Calculated properties

## GaSb3Se2Te4 [Pm]
PET-OMat-S+D3(BJ) (machine-learned potential) results
formation energy per atom: -0.19 eV per atom

## HfGeO4 [Cmmm], [001], [100] shear strain component = +5.4%
GW (G0W0@PBE) results
calculated energy gap: 3.23 eV

## M'-LuTaO4 [P2/c], +1% uniaxial strain parallel to [010]
PBEsol results
conduction-band effective mass: 1.92 m₀

## Al2PAs [R-3m], (0001) in-plane biaxial strain of +1%
MACE-MPA-0 (machine-learned potential) results
volume per atom: 17.4 Å³/atom

## BaSrZrSnO6 [F-43m]
r2SCAN results
a: 8.277 Å
ρ: 6.218 g/cc
mean distance to the closest neighbouring atom: 2.233 Å

## Cu2Al2Se3Te [C2], +0.8% uniaxial strain parallel to [100]
LDA results
calculated energy gap: 0.66 eV

## AlGa2N3 [Cc]
LDA results
volume per atom: 10.8 Å³/atom

## RbCaI3 [Pnma]
PBEsol results
remark: doubtful
directionally averaged hole effective mass (harmonic mean): 0.728 m₀

## WAs2 [I4/mmm]
PBE+D3(BJ) results
remark: without LO-TO splitting
ω_max(Γ): 211 cm⁻¹

## AlIn4GaS6, free-standing 2D crystal, keeping the AlIn4GaSe6 lattice
r2SCAN+D4 results
remark: doubtful
CBM depth below vacuum: 4.76 eV

## Zn5S3Te2 [R3m], -3% uniaxial strain parallel to [11-20]
PBEsol results
length of lattice vector c: 49.25 Å
ρ: 5.071 g/cc
mean distance to the closest neighbouring atom: 2.388 Å
d_min(Zn–first shell): 2.295 Å
distance from zinc to the furthest atom in its first coordination sphere: 2.623 Å
average Poisson strain: 0.865 %

## Ta2NbN3 [P-62m]
PBE results
D(E) averaged from about 0.4 eV below to about 0.4 eV above EF: 0.106 states/eV per atom

## LiCoMnO3 [P-1]
PBE+U results
net magnetization: 0.00 μB/atom

## Ti2Sn3S10 [C2/m], +2.25% [010] uniaxial strain, lateral dimensions fixed
PBE+D3(BJ) results
mean distance to the closest neighbouring atom: 2.482 Å
d_min(S–first shell): 2.320 Å
distance from sulfur to the furthest atom in its first coordination sphere: 2.626 Å

## GaB4N3As2 [Cm]
LDA results
remark: doubtful
conduction-band effective mass: 0.53 m₀

## Fe [Fm-3m], spin-polarized, FM
r2SCAN+rVV10 results
remark: doubtful
volume per atom: 12.0 Å³/atom
measured: Fe (Fm-3m): volume 11.58 Å³/atom (diffraction)